matlockite-type dysprosium oxide chloride
functional: PBEsol+U
magnetic moment: 1.67 μB per atom
measured: saturation moment per atom = 3.067 μB (tetragonal PbFCl-type, single crystal, in a saturating field, along a, 2 K, magnetometry)